DFT results

Calculations on monoclinic SnGe3STe3 (space group Pm, No. 6) with AM05 (remark: doubtful: the gap is so narrow that the bands may be inverted) yield a directionally averaged hole effective mass (harmonic mean) of 0.065 mₑ.
Calculations on Au6CuIn2 (space group P42/mnm) with r²SCAN yield a cell volume per atom of 17.6 Å^3/atom.
With GGA-PBEsol, we obtain for monoclinic HfTaNiSi2 (space group C2/m, No. 12) a cell volume per atom of 14.5 Å^3/atom.
With HSE, we obtain for neutral krypton in an interstitial position in orthorhombic cesium lead trichloride (space group Pnma, No. 62) (supercell of 40 atoms) a calculated max. energy gap near EF of 3.339 eV and a calculated occupied-unoccupied gap of 3.339 eV.
Calculations on SnPd7Te8 (space group P2/m) (middle pair) with MACE-MPA-0 (machine-learned potential) yield an E(pair) − E(isolated defects) of -0.208 eV.
With r²SCAN, we obtain for orthorhombic Ti3GaO (space group Cmcm, No. 63) a calculated VBM–CBM gap of 0.00 eV. In experiments on it, the band gap is 0 eV (metallic, no gap).
Calculations on Sb2Se2Te (space group Cm) with HSE06+D3 yield an a of 7.090 angstrom, a unit cell dimension b of 4.093 angstrom, a cell parameter along the c axis of 10.15 angstrom, a mass per unit volume of 6.136 g cm⁻³, an average nearest-neighbour interatomic distance of 2.889 angstrom and a mean interatomic distance between tellurium and its 3 nearest neighbouring atoms of 2.942 angstrom.
Calculations on the cubic PdAgZnIn(110) surface (space group F-43m, No. 216) (6.8 Å slab) with GGA-PBEsol yield an E_surf of 0.94 J m⁻².
Calculations on monoclinic Ni3PdTi4 (space group Cm, No. 8) with GGA-PBEsol yield a mean density of states in a window of roughly ±0.4 eV centred on EF of 1.065 states/eV per atom.
Calculations on lead incorporated on the yttrium sublattice in 2H delafossite YCuO2 (1/8 substitution) with r²SCAN (remark: doubtful) yield a total spin magnetic moment of the cell of 0.125 μ_B and a highest spin moment of any atom of 0.017 μ_B.
Calculations on the monoclinic CoRhAs2(010) surface (space group P21/m, No. 11) (3.5 Å slab) with HSEsol yield an ionisation energy of 5.39 eV.
Calculations on a neutral mercury vacancy defect in trigonal HgSb2 (space group P-3m1, No. 164) (supercell of 27 atoms) with HSE (remark: doubtful) yield a mean density of states in a window of roughly ±0.4 eV centred on EF of 0.264 states/eV per atom.
With PET-OMat-S (machine-learned potential), we obtain for tetragonal WNi8 (space group I4/mmm, No. 139) an incompressibility of 214 GPa.
Calculations on HfSn3S4Se4 (space group P1) with r2SCAN+D3(BJ) yield an a of 6.482 angstrom, a unit cell dimension b of 7.172 angstrom and a cell parameter along the c axis of 7.173 angstrom.
Calculations on tetragonal Y3Ag2Ga (space group P4/mmm, No. 123) with HSE yield a mean density of states in a window of roughly ±0.4 eV centred on EF of 0.506 states/eV per atom.
With WC, we obtain for the cubic ZrRhCuIn(110) surface (space group F-43m, No. 216) (6.8 Å slab) a mean density of states in a window of roughly ±0.2 eV centred on EF of 0.675 states/eV per atom.
With DFT-LDA, we obtain for antimony incorporated on the germanium sublattice in trigonal Mg3CuAl3Ge2 (space group P31m, No. 157) (1/6 substitution) (remark: doubtful: it includes the strain energy of another functional's geometry) a substitution energy E_sub of 0.26 eV.
Calculations on a (001) film of ScTi3 (~9 Å slab cut parallel to the {0001} planes of the hexagonal parent structure) with r²SCAN yield a WF of 4.12 eV.
Calculations on a neutral tin vacancy defect (next to 3 Ge and 1 Sn) in hexagonal ordered Sn0.5Ge0.25Si0.25 (space group P-6m2, No. 187) (supercell of 32 atoms) with DFT-LDA yield a mean density of states in a window of roughly ±0.4 eV centred on EF of 0.200 states/eV per atom.
Calculations on the orthorhombic Mg2YPd(001) surface (space group Cmcm, No. 63) (12.4 Å slab) with GGA-PBEsol yield an E_surf of 1.01 J m⁻².
Calculations on the (010) surface of CrCo5 (space group Cm) (6.2 Å film) with MEAM (force field) yield an E_surf of 2.01 J m⁻².
With DFT-LDA, we obtain for iron incorporated on the lead sublattice in scrutinyite (lead(IV) oxide) (x_Fe = 25%) (remark: doubtful: the run may have ended in a false, metastable or unconverged electronic or spin state) a total spin magnetic moment of the cell of 0.000 μ_B and a highest spin moment of any atom of 0.000 μ_B.
Calculations on Mo3S2SeTe3 (space group Cm) with rVV10 yield a formation energy from the elements of -0.49 eV atom⁻¹.
Calculations on the tetragonal PdAgZn2(110) surface (space group P4/mmm, No. 123) (4.0 Å slab) with HSE (remark: doubtful: it includes the strain energy of another functional's geometry) yield an E_surf of 1.04 J m⁻².
With HSE, we obtain for a neutral S vacancy (next to 1 Cd, 2 Hg and 1 Zn) in CdHgZn2S4 (space group Pm) (32-atom cell, from the pure elements) an E_form of 1.40 eV.
Calculations on hexagonal Ti3PtC2 (space group P63/mmc, No. 194) with r2SCAN+SOC yield a mean density of states in a window of roughly ±0.4 eV centred on EF of 0.502 states/eV per atom.
Calculations on the hexagonal Zr2PtPdGa2(11-20) surface (space group P-6m2, No. 187) (8.9 Å slab) with HSE yield a WF of 4.54 eV.
With SevenNet-l3i5 (machine-learned potential), we obtain for tetragonal LaSc2Al2 (space group P4/mbm, No. 127) an incompressibility of 61 GPa.
With GGA-PBEsol, we obtain for niobium incorporated on the hafnium sublattice (site 1 of 2) in hexagonal Hf4C2SbAs (space group P-6m2, No. 187) (1/16 substitution) a mean density of states in a window of roughly ±0.4 eV centred on EF of 0.397 states/eV per atom.
Calculations on Ba substituting for Sr (site 1 of 2) in LiSr3Ru2O9 (space group P-3) (1 in 9) with optB88-vdW yield a mean density of states in a window of roughly ±0.4 eV centred on EF of 0.581 states/eV per atom.
Calculations on a neutral antimony-on-indium antisite in orthorhombic In2Ga2Al3Sb7 (space group Imm2, No. 44) (supercell of 28 atoms) with r2SCANh yield a calculated max. energy gap near EF of 0.498 eV and a calculated occupied-unoccupied gap of 0.498 eV.
With r²SCAN, we obtain for monoclinic gallium sesquisulfide (space group Cc, No. 9) a formation energy from the elements of -0.82 eV atom⁻¹. When it is measured, the formation enthalpy is -122.8 kcal/mol (298 K).